- Al$_{3}$V$_{2}$ (space group P4/m), lattice parameters set to Ti$_{2}$Al$_{3}$ values: DFT (LDA) calculated E$_{gap}$ 0.0 eV
- RbCs$_{5}$Cl$_{2}$Br$_{4}$ (space group C2/m): vdW-DF2 ΔH$_{mix}$ relative to Cs$_{3}$ClBr$_{2}$ (Immm) and Rb$_{3}$ClBr$_{2}$ (Immm) 4.069 meV atom⁻¹
- Sc3InN4 (space group C2/m): SOGGA calculated E$_{g}$^dir 1.368 eV
- Cu$_{4}$Pd (space group I4/m), +0.75% [001] uniaxial strain: DFT-r2SCAN (remark: without LO-TO splitting) highest phonon wavenumber at q = 0 (without LO–TO splitting) 226 cm⁻¹
- ordered Sn$_{0.25}$Si$_{0.25}$Ge$_{0.5}$ (space group Pm), +1% [010] uniaxial strain: PBEsol+SOC electronic density of states near the Fermi level (within about 0.2 eV) 0.043 states/eV per atom
- ordered WIn$_{0.5}$Ga$_{0.5}$O$_{4}$ (space group Imm2), 4.5 GPa: DFT-HSE06 V/N 11 Å3/atom
- CdAu$_{2}$SiTe$_{4}$ (space group I$\bar{4}$2m): HSE12s calculated E$_{g}$^dir 0.444 eV
- Pb$_{2}$K$_{2}$Se$_{3}$ (space group C2/m): DFT-PBEsol (remark: doubtful) hole effective mass m$_{h}$* harmonically averaged over directions 0.466 m_e
- L12 Ti3Al (space group Pm-3m): MEAM (force field) V/N 17 Å3/atom; vs observed: Ti3Al (P63/mmc): volume = 16.72 Å³/atom (300 K, diffraction)
- ordered ScSe$_{0.5}$S$_{0.5}$ (space group R$\bar{3}$m): SOGGA electronic density of states near the Fermi level (within about 0.2 eV) 0.481 states/eV per atom, Fermi-surface average of v$_{F}$ 4.333 10⁵ m/s
- ordered Zn$_{0.2}$Mg$_{0.8}$Se$_{0.4}$Te$_{0.6}$ (space group I$\bar{4}$m2): r2SCAN+rVV10+SOC V/N 29 Å3/atom
- CdSiN2 (space group I-42d), -0.75% biaxial strain in the (001) plane: vdW-DF2 V/N 13 Å3/atom
- CoMgSb (space group F$\bar{4}$3m): DFT-r2SCAN calculated E$_{gap}$ 0.0 eV
- Sr$_{2}$GeO$_{4}$ (strontium orthogermanate) (space group Ama2), under biaxial strain of -1% in the (010) plane: SevenNet-l3i5 (machine-learned potential) V/N 16 Å3/atom
- MoSnS$_{4}$ (space group Cm), under biaxial strain of +4.5% in the (100) plane: rVV10 a 11.48 angstrom, unit-cell edge length b 3.597 angstrom, c 6.714 angstrom, theoretical density 4.176 g/cm3, average nearest-neighbor distance 2.474 angstrom, distance from molybdenum to the closest atom in its first coordination shell 2.341 angstrom
- ZrPtIn (space group P-62m): DFT-PBEsol elastic constant C$_{33}$ 185.4 GPa, elastic constant C$_{44}$ 84.13 GPa, Hill-averaged Poisson ratio 0.314, longitudinal wave speed c$_{L}$ in a polycrystal 4.600 km s⁻¹, polycrystalline transverse sound velocity 2.396 km s⁻¹, θ$_{D}$ from elastic constants 298.5 K
- CaF2 (space group P42/mnm): DFT-PBEsol wavenumber of the lowest-lying optical phonon at the Brillouin zone centre (negative if imaginary) 49.20 cm⁻¹, mean κ$_{lat}$ (T = 300 K) 8.439 W/(m·K), lattice contribution to the thermal conductivity normal to the c axis at 300 K 6.954 W/(m·K), lattice thermal conductivity in the c direction at 300 K 11.41 W/(m·K), κ$_{l}$,avg (300 K, no isotope scattering) 8.467 W/(m·K); vs observed: CaF2 (Fm-3m): thermal conductivity = 9.7 W/(m K) (Kodak Irtran 3), thermal conductivity = 9.7 W/(m K); CaF2 (fluorite, Fm-3m): thermal conductivity = 10 W/(m K) (273 K)
- Sr$_{2}$As (space group I4/mmm): HSEsol calculated E$_{gap}$ 0.0 eV
- NbScSr$_{2}$O$_{6}$ (space group C2/m): DFT-r2SCAN wavenumber of the lowest-lying optical phonon at the Brillouin zone centre (negative if imaginary) 62.90 cm⁻¹, mean clamped-ion dielectric constant 4.510, long-wavelength index of refraction (isotropic average) 2.124
- ordered SnS$_{0.5}$Te$_{0.5}$Se (space group Cm): DFT (LDA) effective mass of electrons 0.47 m_e
- Hf$_{4}$CN$_{3}$ (space group I4/mmm): PET-OMat-S (machine-learned potential) elastic constant C$_{44}$ 131.2 GPa, Hill-averaged Poisson ratio 0.241, longitudinal wave speed c$_{L}$ in a polycrystal 5.853 km s⁻¹, polycrystalline transverse sound velocity 3.419 km s⁻¹, θ$_{D}$ from elastic constants 494.6 K
- ReSeTe (space group P3m1), lattice parameters set to CrSeTe values: HSE03 magnetic moment per atom 0.8 μB/atom
- ordered Cd$_{0.25}$Zn$_{0.75}$O (space group Amm2): DFT-r2SCAN calculated E$_{gap}$ 0.7 eV; vs observed: Cd0.25Zn0.75O (alloy, P63mc): band gap = 2.46 eV (film, near-band-edge luminescence)
- ordered Zr$_{0.5}$Ti$_{0.5}$ZnSi$_{2}$ (space group P4mm): r2SCAN+SOC V/N 15 Å3/atom